DFT results

fergusonite gadolinium niobate, Eu on the Gd site (Eu_Gd), 1 in 4 by TASK -> total magnetization of the cell 27 μ_B, max. atomic spin moment ms 6.750 μ_B
orthorhombic TiNi₂Cu (Pmmn, no. 59), (100) facet, 4.2 Å film by AM05 -> electron work function 4.38 eV
tetragonal HfTiTaPd (P4mm, no. 99), (110) facet, 9.1 Å film by DFT-r2SCAN -> surface energy σ 2.09 J m⁻²
hexagonal AuCu₅ (P6̄2m, no. 189) by DFT-r2SCAN -> a-axis length 4.524 Å, c lattice constant 4.251 Å
monoclinic ordered Hf₀.₅Ti₀.₅ZrNiSi₃ (Cm, no. 8) by DFT-PBEsol -> average DOS within approximately ±0.4 eV of the Fermi level 0.617 states/eV per atom, enthalpy of mixing ΔH_mix from the Amm2 end members TiZrNiSi₃ and HfZrNiSi₃ 13.15 meV per atom
orthorhombic ordered Hf₁.₂₅Zr₀.₇₅N₂O (Imm2, no. 44) by DFT-PBEsol (remark: doubtful: it relaxed to a cell whose proportions differ from the given one's by over 8%) -> formation energy per atom -2.22 eV per atom
trigonal Ag₆Mo₂O₇F₃Cl (P3m1, no. 156), N on the O site (N_O) (site 2 of 3), 1 in 14 by r²SCAN+rVV10 (remark: doubtful: it includes the strain energy of another functional's geometry) -> energy of substitution 4.05 eV
trigonal HgZn₂S₂Se (P3m1, no. 156), (112̄0) facet, 6.0 Å film by DFT-r2SCAN -> VBM depth below vacuum 6.01 eV
rhombohedral La₂Ir₃Ga (R3̄m, no. 166), neutral Ga vacancy (V_Ga), 24-atom cell, from the pure elements by PET-OMAD-S (machine-learned potential) -> formation enthalpy 2.64 eV
rhombohedral Mo₆SnSe₈ (R3̄, no. 148), Sb on the Sn site (Sb_Sn), 1 in 4 by DFT (LDA) -> average DOS within approximately ±0.4 eV of the Fermi level 0.451 states/eV per atom
monoclinic KZrSe₂F (P2₁/m, no. 11), I on the Se site (I_Se) (5-fold site), 1 in 16 by r²SCAN+SOC -> energy of substitution 0.44 eV
CsRbTe3 (Cmc21), (110) surface, 6.8 Å film by TASK -> theoretical band gap 1.85 eV
hexagonal La₅Sn₃Br (P6₃/mcm, no. 193), neutral Sn vacancy (V_Sn), 36-atom cell, from the pure elements by DFT (LDA) (remark: doubtful: it includes the strain energy of another functional's geometry) -> formation enthalpy 3.20 eV
orthorhombic CuSiO₃ (copper metasilicate) (Pmma, no. 51), Au on the Cu site (Au_Cu), 1 in 6 by mTASK (remark: not the ground state) -> theoretical widest gap in the density of states around EF 2.412 eV, theoretical HOMO-LUMO gap 0.543 eV [measured: undoped CuSiO3 (dehydrated dioptase, R-3): band gap 3.52 eV (powder, 300 K, UV-VIS reflectance)]
orthorhombic TiPtPd (Pnma, no. 62), neutral antisite Ti on the Pd sublattice (Ti_Pd), 24-atom cell by DFT-PBEsol -> average DOS within approximately ±0.4 eV of the Fermi level 0.748 states/eV per atom
MgAuP (P3m1), (11-20) surface, 8.2 Å film by DFT-PBEsol -> theoretical direct gap Eg,dir 0.605 eV
cubic antiperovskite Ca₃GeO (Pm3̄m, no. 221) by DFT-HSE06 -> theoretical band gap 0.51 eV [measured: Ca3GeO (Imma): band gap 0.8 eV (powder, diffuse reflectance)]
Sr4PbS5 (I4/mmm) by DFT-PBEsol -> theoretical direct gap Eg,dir 1.308 eV
hexagonal Sc₃NiAl₅ (P6̄2m, no. 189), (101̄0) facet, 5.8 Å film by DFT (LDA) (remark: doubtful: it includes the strain energy of another functional's geometry) -> surface energy σ 1.76 J m⁻²
rhombohedral Sr₂LaRh (R3m, no. 160), (112̄0) facet, 10.4 Å film by r²SCAN+SOC -> average DOS within approximately ±0.2 eV of the Fermi level 0.811 states/eV per atom
orthorhombic AgCoF₄ (Cmmm, no. 65), (010) facet, 3.6 Å film by DFT-r2SCAN (remark: not the ground state) -> max. atomic spin moment ms 3.157 μ_B
RhPt₂Bi₄, (001) thin film, about 12 Å thick (on the ordered crystal's own axes) by DFT-r2SCAN -> electron work function 4.29 eV
tetragonal Sc₃Mo₄ (I4/mmm, no. 139), (001) facet, 12.6 Å film by DFT-HSE06 (remark: doubtful: it includes the strain energy of another functional's geometry) -> surface energy σ 0.83 J m⁻²
Ti₂Ge, (101̄0) thin film, about 12 Å thick by HISS+SOC -> electron work function 4.13 eV